First-principles data

Calculations on Hf2Ti4In3N3 [C2/c] with r2SCAN yield an average volume of hafnium atoms by Bader partitioning of 14.2 Å³, an average volume of titanium atoms by Bader partitioning of 10.6 Å³, an average volume of indium atoms by Bader partitioning of 24.9 Å³ and an average volume of nitrogen atoms by Bader partitioning of 12.0 Å³.
Calculations on AuSn [Fm-3m] with r2SCAN yield a shear modulus μ of 11.7 GPa, a modulus of elasticity in tension of 33.5 GPa, a Poisson's coefficient ν of 0.43, a density of 11.4 g/cc, a bulk modulus B of 82.4 GPa and a universal elastic anisotropy index of 82. In experiments on AuSn (P63/mmc), the Young's modulus is 71 GPa (resonance) and the density is 11.833 g/cm³ (287.8 K, specific gravity of alloy at this composition). In experiments on AuSn (δ, P63/mmc), the Poisson's ratio is 0.3 (polycrystal, resonance).
With r2SCAN, we obtain for orthorhombic Cu<sub>3</sub>Si (tricopper silicide) [Cmmm] a DOS at the Fermi level of 0.27 per eV per atom.
Calculations on Al(SH)S [Pm] with r2SCAN+rVV10 yield an n-type DOS effective mass of 1.2 m_0, an effective DOS N<sub>c</sub> (T = 300 K) of 3.3e+19 per cm³, a ΔE to next CB of 0.09 eV, a hole effective mass m<sub>h</sub>* of 1.5 m_0, a density of states effective mass of holes of 2.2 m_0 and a N<sub>V</sub> (300 K) of 8.5e+19 per cm³.
Calculations on monoclinic Hf<sub>3</sub>Ni<sub>7</sub>As<sub>4</sub> [C2/m] with r2SCAN yield a Drude plasma energy ħΩ_p of 2.24 eV, a square root of the mean-square Fermi velocity of 2.48 ×10⁵ m/s, a ρ·λ of 26.1 ×10⁻¹⁶ Ω m², a lowest free-carrier plasma energy of 1.84 eV, a ħω_p (max) of 2.45 eV and a resistivity–mean free path product along the best axis of 22.7 ×10⁻¹⁶ Ω m².
With r2SCAN, we obtain for orthorhombic W<sub>2</sub>O<sub>3</sub>(PO<sub>4</sub>)<sub>2</sub> [Pnma] an average electron effective mass of 2.90 m_0.
Calculations on rhombohedral La<sub>6</sub>TeBr<sub>8</sub> [R-3] with r2SCAN+rVV10 yield a reflectivity (450 nm) of 37 %, a reflectivity (550 nm) of 37 %, a reflectivity (633 nm) of 44 % and a reflectivity (650 nm) of 42 %.
Calculations on tetragonal LaScRh [P4/nmm] with r2SCAN (remark: elastically unstable) yield a density of 6.63 g/cc.